Calculated properties

1. AlSiP3 [Pnma]: r²SCANh theoretical energy band gap 0.96 eV
2. intermetallic WAl4 [Cmmm]: DFT-r2SCAN theoretical energy band gap 0.00 eV
3. spinel magnesium scandium sulfide: DFT-HSE06 theoretical energy band gap 2.61 eV; vs expt.: band gap = 3.0 eV (powder, 300 K, optical)
4. CuGa3As2Te2 [C2]: DFT-HSE06 theoretical energy band gap 0.93 eV
5. magnesium gallium telluride (Mg2Ga2Te5) [C2]: DFT-HSE06 theoretical energy band gap 2.26 eV
6. K2AgIrCl6 [P-3m1]: r²SCAN+rVV10 theoretical energy band gap 2.07 eV
7. strontium bismuth rhodium oxide (Sr2BiRhO6) [C2/m]: DFT-r2SCAN theoretical energy band gap 0.12 eV
8. orthorhombic silicon disulfide: DFT-HSE06 theoretical energy band gap 3.84 eV
9. copper mercury manganese oxide (CuHgMn2O6) [C2/m]: r²SCANh theoretical energy band gap 2.52 eV
10. MgTeO4 [Pbcn]: DFT-r2SCAN theoretical energy band gap 2.76 eV
11. anti-Ruddlesden-Popper Sr4Sb2O [I4/mmm]: r²SCAN+rVV10 theoretical energy band gap 1.30 eV
12. HgCdSeS [R3m]: DFT-HSE06 theoretical energy band gap 0.69 eV
13. germanium diselenide [R-3m]: DFT-HSE06 theoretical energy band gap 0.32 eV; vs expt.: GeSe2 (amorphous): optical gap = 2.1 eV (298 K)
14. magnesium vanadium oxide (Mg8V5O16) [C2/m]: DFT-HSE06 theoretical energy band gap 1.08 eV
15. ordered Mg0.2Zn0.8Se [P3m1]: DFT-HSE06 theoretical energy band gap 2.51 eV
16. thallium manganese chloride (Tl2MnCl4) [I4/mmm]: DFT-HSE06 theoretical energy band gap 4.40 eV
17. CuMg2GaSe4 [I-42m]: HSEsol theoretical energy band gap 2.21 eV
18. lutetium zinc gallium oxide (LuZnGaO4) [R3m]: r²SCANh theoretical energy band gap 3.78 eV
19. Cu3TaTe2S2 [Cmm2]: DFT-HSE06 theoretical energy band gap 2.02 eV
20. ordered Mg0.75Zn0.25S [P-43m]: DFT-HSE06 theoretical energy band gap 4.14 eV
21. Hg2CdTeSe2 [Cmc21]: DFT-HSE06 theoretical energy band gap 0.46 eV
22. zinc blende ZnSe: an optimally tuned hybrid with spin-orbit coupling theoretical energy band gap 2.89 eV; vs expt.: band gap = 2.8 eV (0 K)
23. Sr2Mn(OH)6 [P21/c]: r²SCAN+U theoretical energy band gap 2.87 eV
24. potassium cadmium scandium telluride (KCdScTe3) [Cmcm]: DFT-HSE06 theoretical energy band gap 1.76 eV
25. lead tin telluride (PbSn4Te5) [I4/mmm]: DFT-HSE06 (remark: without spin-orbit coupling) theoretical energy band gap 0.37 eV
26. strontium indium tantalum oxide (Sr2InTaO6) [I4/m]: DD-r²SCANH with spin-orbit coupling theoretical energy band gap 6.98 eV; vs expt.: Sr2InTaO6 (P21/c): band gap = 3.84 eV (powder, diffuse reflectance)
27. cadmium beryllium sulfide (Cd4BeS5) [I-4]: DFT-r2SCAN theoretical energy band gap 2.04 eV
28. BiCdO2Br [I4mm]: DD-r²SCANH with spin-orbit coupling theoretical energy band gap 3.15 eV; vs expt.: BiCdO2Br (alloy, I4/mmm): band gap = 2.76 eV (nanostructure, diffuse reflectance)
29. rubidium manganese telluride (Rb2Mn3Te4) [Ibam]: DFT-HSE06 theoretical energy band gap 2.83 eV
30. intermetallic Sc4ZnIn3 [P4/mmm]: DFT-r2SCAN theoretical energy band gap 0.00 eV
31. Bi4GeTe7 [P-3m1]: optB86b-vdW theoretical energy band gap 0.42 eV; vs expt.: band gap = 0.17 eV (layered, alternating Bi2Te3 quintuple and GeBi2Te4 septuple layers, PbBi4Te7 type, single crystal, 23 K, ARPES)
32. Zn5TeSe4 [I-4m2]: r²SCANh theoretical energy band gap 2.15 eV